Simulation summary

PET-MAD-S 1.6+D3(BJ) (machine-learned potential) predicts that ordered BeCl1.5I0.5 [Cm] has an enthalpy of formation of -1.47 eV atom⁻¹.
r²SCAN predicts that BaSrZnF6 [Imm2] has a volume of 15.3 Å³ per atom.
r2SCAN-L gives TiPt2S2Se4 [P3m1] ((0001) in-plane biaxial strain of -0.5%) a N(E) within ~0.2 eV of EF of 0.213 states/eV per atom.
r²SCAN gives MgZn4Se2Te3 [R3m] a me* of 0.14 m_0.
MS0 gives zircon-type scandium orthovanadate a volume of 11.9 Å³ per atom. Experiment gives ScVO4 (I41/amd) a volume of 11.72 Å³/atom (diffraction).
GGA-PBEsol gives Ba2CuO3 [Immm] ((001) in-plane biaxial strain of +0.75%) a N(E) within ~0.2 eV of EF of 0.115 states/eV per atom, an elastic strain energy of 0.886 meV/atom and a ⟨σ∥⟩ (tension positive) of 1.124 GPa.
PET-OMAD-S (machine-learned potential) predicts that Ti2Nb4C3 [P-3m1] has a K0 of 170 GPa.
GGA-PBEsol predicts that KNa2LaI6 [R3] (+1.5% biaxial (0001) strain at constant perpendicular cell length) has a wavenumber of the lowest-lying optical phonon at the Brillouin zone centre (negative if imaginary) of 27.30 cm-1, a relative permittivity εr (electronic contribution, averaged over directions) of 3.467, a mean long-wavelength refractive index of 1.862 and a Δn (ne − no) of 0.006.
SOGGA predicts that AlB2P3 [P3m1] (under 4 GPa) has a volume of 13.6 Å³ per atom.
HSE predicts that Mg2BeO3 [Cc] has a calculated Eg of 5.92 eV.
PET-OMat-S (machine-learned potential) gives BeCdSe2 [Pmc21] a volume of 22.9 Å³ per atom.
GGA-PBEsol predicts that KLiZnO2 [P3m1] has a wavenumber of the lowest-lying optical phonon at the Brillouin zone centre (negative if imaginary) of 117.2 cm-1, a relative permittivity εr (electronic contribution, averaged over directions) of 3.701 and a mean long-wavelength refractive index of 1.924.
optB88-vdW predicts that ordered NaBr0.5I0.5 [R-3m] (remark: without LO-TO splitting) has a highest optical phonon frequency at Γ of 192 cm-1.
r²SCAN predicts that Fe2NiPd [Cmmm] has a wavenumber of the lowest-lying optical phonon at the Brillouin zone centre (negative if imaginary) of 115.7 cm-1.
r²SCAN gives TaRh2B4 [Immm] a wavenumber of the lowest-lying optical phonon at the Brillouin zone centre (negative if imaginary) of 110.4 cm-1.
GGA-PBEsol predicts that CsRb2TeF [P4/mmm] (remark: without LO-TO splitting) has a highest optical phonon frequency at Γ of 197 cm-1.